Calculated properties

1. MgPt5P (space group P4/mmm): r²SCAN mean atomic volume 15.2 Å3/atom
2. Ba₂NF (space group No. 166), (0001) biaxial strain, ε = +2.4%: GGA-PBEsol mean atomic volume 22.8 Å3/atom
3. Nb₃In intermetallic (space group No. 194): HSE mean atomic volume 18.8 Å3/atom [experimental value: Nb3In (Pm-3n): volume 18.64 Å³/atom (diffraction)]
4. ordered Sn₀.₆Si₀.₄ (space group No. 44), under uniaxial strain of -1% in the [010] direction: r²SCAN mean atomic volume 28.5 Å3/atom
5. barium aluminum tantalate (space group No. 123): SCAN+rVV10 mean atomic volume 12.7 Å3/atom
6. strontium gold zinc silicide Sr₂Au₂ZnSi₅ (space group No. 38), under uniaxial strain of -1% in the [100] direction: mBEEF mean atomic volume 19.4 Å3/atom
7. Ti5VC6 (space group P-3m1): r²SCAN mean atomic volume 9.9 Å3/atom
8. lithium vanadium telluride LiVTe₂ (space group No. 194), (0001) biaxial strain, ε = +1%: PET-OMAD-S (machine-learned potential) mean atomic volume 21.0 Å3/atom
9. Na₂SnGeTe₄ (space group No. 42): GGA-PBEsol mean atomic volume 36.3 Å3/atom
10. SrCa3S4 (space group P4/mmm), -0.75% uniaxial strain along [110]: r²SCAN+D3(BJ) mean atomic volume 23.7 Å3/atom
11. CaCo2SiP (space group I4mm): HSE mean atomic volume 13.9 Å3/atom
12. SbP₃O₄F₄ (space group No. 1): HSE06+D3(BJ) mean atomic volume 15.9 Å3/atom
13. ScSnO2 (space group C2/m): GGA-PBEsol mean atomic volume 14.7 Å3/atom
14. ordered AlP₀.₂Sb₀.₈ (space group No. 82), (001) biaxial strain, ε = +1.2%: GGA-PBEsol mean atomic volume 27.6 Å3/atom
15. CsRbTlInO4 (space group P2/m): MACE-MPA-0 (machine-learned potential) mean atomic volume 17.6 Å3/atom
16. InB₃N₄ (space group No. 115): r²SCAN mean atomic volume 7.8 Å3/atom
17. Sn4SeTe3 (space group R-3m): r²SCAN mean atomic volume 31.0 Å3/atom
18. Bi2O2S (space group Pnnm), +0.5% uniaxial strain along [001]: PET-MAD-S 1.6 (machine-learned potential) mean atomic volume 18.0 Å3/atom
19. Ga₂CS (space group No. 122): WC mean atomic volume 16.1 Å3/atom
20. barium strontium aluminum oxide Ba₂SrAl₂O₆ (space group No. 12): SevenNet-0 (machine-learned potential) mean atomic volume 17.5 Å3/atom
21. TaRu₂Pt intermetallic (space group No. 12): r²SCAN+SOC mean atomic volume 14.7 Å3/atom
22. CaMgIn (space group P4/nmm), at 4 GPa: DFT-LDA mean atomic volume 24.1 Å3/atom
23. CaAc2O4 (space group I4/mmm): r²SCAN mean atomic volume 17.0 Å3/atom
24. TiNiCuIn intermetallic (space group No. 216): DFT-LDA mean atomic volume 13.6 Å3/atom